crystal	symmetry	case	theory	remark	result	lab value
Mo₃Pb	Pm3̄n, no. 223	same cell size and shape as Mo₃Sn	r2SCAN meta-GGA	-	mean distance to the nearest neighbour 2.625 Å; mean distance from the Pb site to its 12 nearest neighbours 2.851 Å	-
Al₄NiSn	P4/mmm, no. 123	-	r2SCAN meta-GGA	-	volume 18.4 Å³/atom	-
Al₃NbRh₂	P4/mmm, no. 123	-	HSE06 hybrid DFT	-	elastic constant C33 273.5 GPa; elastic constant C44 129.6 GPa; Poisson's ratio (Hill average) 0.272; longitudinal speed of sound in a polycrystal 6.656 km/s; transverse speed of sound in a polycrystal 3.726 km/s; elastic Debye temperature 509.8 K	-
O3-NaO₂Ti	R3̄m, no. 166	-	r2SCAN meta-GGA	-	lattice constant a 2.976 Å; lattice constant c 16.36 Å; density 4.086 g/cm³; mean distance to the nearest neighbour 2.133 Å; mean distance from Ti to its 6 nearest neighbours 2.067 Å	a = 3.045, c = 16.262 Å (295 K, powder diffraction)
F₆HgMgNa₂	R3, no. 146	+1% [11̄00] uniaxial strain, lateral dimensions fixed	r2SCAN meta-GGA	-	lowest optical phonon at the zone centre (negative if imaginary) 104.6 cm⁻¹; mean electronic relative permittivity 2.210; long-wavelength refractive index (mean over directions) 1.486	-
AgMg₂Sc	F4̄3m, no. 216	-	MACE-MPA-0 (machine-learned potential)	-	bulk modulus 59 GPa	-
Al₅Bi₃Se₃	Pmm2, no. 25	-	SevenNet-l3i5 (machine-learned potential)	-	energy of formation -0.28 eV/atom	-
Al₄Co	R3̄m, no. 166	-	HSE06 hybrid DFT	-	energy of formation -0.10 eV/atom	Al4Co (phase not stated): formation enthalpy = -38.5 kcal/mol (298 K)
Li2ClBr	P-4m2	at 0.5 GPa	r2SCAN+D3(BJ)	-	static permittivity 4.3	-
InTa₃	P4/mmm, no. 123	under biaxial strain of +2.4% in the (100) plane, other dimensions fixed	MS2	-	density of states within about 0.2 eV of the Fermi level 0.557 states/eV per atom; mean Fermi velocity 3.641 10⁵ m/s; energy relative to the unstrained cell 23.01 meV/atom; mean in-plane stress, positive in tension 7.955 GPa	-
AlBaGaSe₄	P4/nbm, no. 125	under biaxial strain of +1.5% in the (001) plane, other dimensions fixed	rVV10	-	lowest optical phonon at the zone centre (negative if imaginary) 31.79 cm⁻¹	-
PtSe₂	C2/m, no. 12	-	r2SCAN+D3(BJ)	-	computed band gap 0.17 eV	PtSe2 (1T, P-3m1): band gap = 0.62 eV (film, bilayer, scanning tunneling spectroscopy)
Mg4Te5O3	R3	-	B1WC	-	computed band gap 0.95 eV	-
ilmenite-type MgO₃Sn	R3̄, no. 148	-	DFT-LDA	without LO-TO splitting	top optical phonon 631 cm-1	-
Co₂Si	Fm3̄m, no. 225	-	DFT (PBEsol)	-	net moment 0.17 μB/atom	-
BaMn₂Sn₂	I4/mmm, no. 139	[100]–[001] shear strain: +2.25%	optB86b-vdW	-	net moment 0.00 μB/atom	-
orthorhombic FeS₂	-	-	r2SCAN meta-GGA	-	elastic Debye temperature 722.7 K	FeS2 (phase not stated): Debye temperature = 637 K (calorimetric, low-temperature limit, near 0 K)
Cu₂Ga₃La	P6/mmm, no. 191	+0.8% (101̄0) biaxial strain	HISS	-	density of states within about 0.2 eV of the Fermi level 0.224 states/eV per atom; energy relative to the unstrained cell 1.125 meV/atom; mean in-plane stress, positive in tension 1.399 GPa	-
AlNbO4	Cmmm	+1.5% uniaxial strain along [100]	HSE06 hybrid DFT	-	computed band gap 2.99 eV	-
GeMgN₂	I4̄2d, no. 122	at p = 3 GPa	DFT (PBEsol)	-	lowest optical phonon at the zone centre (negative if imaginary) 250.9 cm⁻¹; mean lattice thermal conductivity at 300 K 63.53 W/(m K); lattice thermal conductivity across the c axis at 300 K 62.36 W/(m K); lattice thermal conductivity along the c axis at 300 K 65.85 W/(m K); mean lattice thermal conductivity at 300 K with a single isotope of each element 70.72 W/(m K)	-
P₂S₃	P2₁/c, no. 14	same cell size and shape as As₂S₃	HISS	-	computed band gap 3.44 eV	-
Ta5Mo3	Im-3m	-	DFT-LDA	-	computed band gap 0.00 eV	-
CuScZn₂	Fm3̄m, no. 225	-	r2SCAN+SOC	-	volume 14.9 Å³/atom	-
BCrV	Ima2, no. 46	-	WC	doubtful: it includes the strain energy of another functional's geometry	energy of mixing from Cr2B and V2B in the I4/mcm structure -12.89 meV/atom	-